DFT results

We ran GGA-PBEsol on scheelite-type strontium tungsten oxide ((001) plane strained biaxially by -4.5%, remaining dimensions unchanged) and found that its computed minimum direct band gap is 4.418 eV. When BaMnS3 [P63/mmc] (spins alternating (0001) planes) is calculated with HSE06, the computed minimum direct band gap is 1.007 eV and the maximum spin magnetic moment on a single atom is 3.333 μ_B. We ran optB88-vdW on Br1 I1 Sn1 [P3m1] and found that its computed minimum direct band gap is 1.946 eV. We ran GW (G0W0 from LDA) on cubic SrTiO3 [Pm-3m] (+1% biaxial strain in the (001) plane) and found that its computed minimum direct band gap is 3.765 eV. When unstrained SrTiO3 (perovskite, Pm-3m) is measured, the smallest direct gap is 3.75 eV (ellipsometry). We ran GLLB-SC on Ba1 Br1 F1 [F-43m] (4 GPa) and found that its computed minimum direct band gap is 10.20 eV. When Ba1 Br1 F1 (P4/nmm) at ambient pressure is measured, the band gap is 8.3 eV (excitation spectrum threshold). We ran HSE06@PBE on Cd1 S6 Zn5 [P3m1] and found that its computed minimum direct band gap is 2.530 eV. When Bi1 Ga2 La1 O6 [P4/mmm] is calculated with LDA, the computed minimum direct band gap is 2.644 eV. We ran LDA on ordered W0.25Mo0.75O3 [Pm] (-2.4% (001) biaxial strain) and found that its computed minimum direct band gap is 1.839 eV. We ran HSE06@PBE on octalithium plumbate [R-3] ((11-20) plane strained biaxially by -3%, remaining dimensions unchanged) and found that its computed minimum direct band gap is 4.572 eV. When ordered SrClBr0.5I0.5 [R3m] is calculated with HSE06@PBE, the computed minimum direct band gap is 5.189 eV. We ran GW (G0W0 from PBE) on hexagonal yttrium sesquioxide [P-3m1] (+1% (0001) biaxial strain) and found that its computed minimum direct band gap is 5.759 eV. Experiment gives unstrained Y2O3 (Ia-3) a band gap of 5.6 eV (approximate). When F2 K4 Se2 Sr1 [P4/mmm] (uniaxial [001] strain of +1.2%) is calculated with LDA, the computed minimum direct band gap is 1.210 eV.